hybrid DFT (HSE06) run on ZrNbRu2Co2 [Imm2] finished: density of states within about 0.2 eV of the Fermi level = 0.835 states/eV per atom
DFT (PBEsol) run on L10 CoNi, initial structure: P4/mmm finished: density of states within about 0.2 eV of the Fermi level = 1.113 states/eV per atom, mean Fermi velocity = 3.205 10⁵ m/s, spin polarisation near the Fermi level = -73.08 %, largest spin moment on one atom = 1.657 μB; vs measured: CoNi (alloy, Fm-3m): ordered moment = 1.8 μB (for Co, neutron diffuse scattering)
TM run on NbIrCuAl5 [P3m1] finished: density of states within about 0.2 eV of the Fermi level = 0.474 states/eV per atom
DFT (PBEsol) run on ZrNi2In5 [I4/mmm] finished: density of states within about 0.2 eV of the Fermi level = 0.368 states/eV per atom
HISS run on Ca4Ni4Pb [C2/m] finished: density of states within about 0.2 eV of the Fermi level = 0.372 states/eV per atom
AM05 run on Hf4Pd3Au [Pm] finished: density of states within about 0.2 eV of the Fermi level = 0.929 states/eV per atom
HSE06+D3(BJ) run on 1T-zirconium(IV) telluride [P-3m1], +1.2% [11-20]/[1-100] shear strain finished: density of states within about 0.2 eV of the Fermi level = 0.136 states/eV per atom
rMS-RPBEl run on NbNi2Al3 [P4/mmm] finished: density of states within about 0.2 eV of the Fermi level = 0.409 states/eV per atom